WC run on WC-type VC finished: electronic density of states near the Fermi level (within about 0.2 eV) = 0.727 states/eV per atom, average electron speed at the Fermi level = 2.765 10⁵ m/s, spin polarization around the Fermi energy = -12.25 %, highest spin moment of any atom = 0.605 μ_B
GGA-PBE run on Ag (Fm-3m), +2.4% uniaxial strain along [110] (remark: doubtful: the differences between the cells may be largely numerical noise or rounding) finished: electronic density of states near the Fermi level (within about 0.2 eV) = 0.279 states/eV per atom, average electron speed at the Fermi level = 13.88 10⁵ m/s
HSE run on Ga₃B₅N₆P₂ (P3m1, #156), lattice parameters set to Al₃B₅N₆P₂ values finished: calculated bandgap energy = 0.00 eV
r²SCAN run on AlInPSb (R3m, #160) finished: lattice parameter along the a axis = 4.277 angstrom, unit-cell parameter c = 20.82 angstrom, density = 4.449 g/cm³, mean nearest-neighbor separation = 2.490 angstrom, minimum first-shell distance around P = 2.359 angstrom, longest P–X distance (X = first-shell neighbor) = 2.601 angstrom
r²SCAN run on Pb2TiSnO6 (P4/mmm) finished: cell volume per atom = 12.9 Å3/atom
HSE06@PBE run on β-MgCl2 (P-3m1) finished: calculated bandgap energy = 6.92 eV; vs measured: MgCl2 (R-3m): band gap = 7.5 eV (estimated from Cl K X-ray emission and absorption spectra)
GGA-PBE run on TaHf₂ScO₈ (I-4, #82), +3% biaxial strain parallel to (001), zero out-of-plane strain (remark: doubtful) finished: direction-averaged hole mass mh (harmonic mean) = 1.809 m0
PET-OMat-S (machine-learned potential) run on WV₂RuO₁₀ (Pmn2₁, #31) finished: cell volume per atom = 16.7 Å3/atom
CHGNet 0.3.0 (machine-learned potential) run on Mn₂BaAs₂ (I4/mmm, #139), (001)-plane biaxial strain: +0.5% finished: strain energy per atom = 0.140 meV atom⁻¹, mean in-plane stress (negative in compression) = 0.227 GPa
DFT-LDA run on CoRuGeSi (P4mm) finished: cell volume per atom = 12.5 Å3/atom
GGA-PBE run on Si₂CSn (Pmm2, #25), at 5 GPa finished: cell volume per atom = 17.0 Å3/atom
PET-OMat-S (machine-learned potential) run on L21 SnCo₂Ti, -1% [110] uniaxial strain finished: cell volume per atom = 14.0 Å3/atom; vs measured: unstrained SnCo2Ti (Fm-3m): volume = 14.02 Å³/atom (diffraction)